HISS predicts that a neutral Ba monovacancy in AlBaSi2Zn in I-4m2 (25-atom cell) has an electronic density of states near the Fermi level (within about 0.4 eV) of 0.213 states/eV per atom.
hybrid DFT (HSE06) predicts that La substituting for Zr in Ba2ZrTiO6 in Fm-3m (1 in 4) has a calculated widest band gap in the vicinity of the Fermi level of 3.369 eV, a calculated energy gap between occupied and unoccupied states of 0.000 eV and a largest local spin magnetic moment μ_spin of 0.173 μ_B. When undoped Ba2ZrTiO6 (alloy, Pm-3m) is measured, the band gap is 3.3 eV (diffuse reflectance).
DFT (r2SCAN) predicts that a neutral Mo monovacancy (site 1 of 2) in molybdenum mononitride in P63/mmc (32-atom cell, N-rich) has a ΔEf of 0.12 eV.
DFT (r2SCAN) gives ordered In1.5Ga0.5B2As3Sb in P1 a reflectance at 589 nm of 39.00 %, a refractive index at a wavelength of 589 nm of 4.218, an optical constant k at λ = 589 nm of 0.658, a refractive index at a wavelength of 193 nm of 1.280 and an optical constant k at λ = 193 nm of 2.665.
DFT (r2SCAN) gives a Pt atom occupying a Zn lattice site in zinc silicate in I-42d (1 in 8) (remark: doubtful: two programs disagree under PBEsol) a largest local spin magnetic moment μ_spin of 1.411 μ_B.
hybrid DFT (HSE06) predicts that a (101) film of BaCaAsF (about 8 Å thick (on the ordered crystal's own axes), with Pb for the outermost Ca) has a calculated lowest direct bandgap of 1.450 eV.
MS-PBEl predicts that the Ni3Si4(001) surface in C2/m (4.5 Å film) has an electronic density of states near the Fermi level (within about 0.2 eV) of 0.596 states/eV per atom.
SevenNet-l3i5 (machine-learned potential) predicts that a neutral O interstitial in ordered In0.5Al2.5N2P in Cm (36-atom cell, from the pure elements) has a ΔEf of -3.15 eV.
DFT (LDA) gives the Si4TaW(110) surface in P4/mmm (4.6 Å film) a work function Φ of 4.92 eV.
SevenNet-0 (machine-learned potential) predicts that Cu2InPd8 in C2/m has a lowest optical-branch frequency at the BZ center (negative for an imaginary mode) of 55.56 cm-1.
DFT (PBEsol) predicts that a neutral Se monovacancy (site 7 of 8) in a sheet of ordered MoSe1.6Te0.4 (30-atom cell) has a calculated widest band gap in the vicinity of the Fermi level of 0.824 eV and a calculated energy gap between occupied and unoccupied states of 0.824 eV.
r2SCAN+D3(BJ) predicts that a sheet of Sn2GeS2Se4 in C2/m (2 layers) has a cleaving energy of 0.33 J/m^2.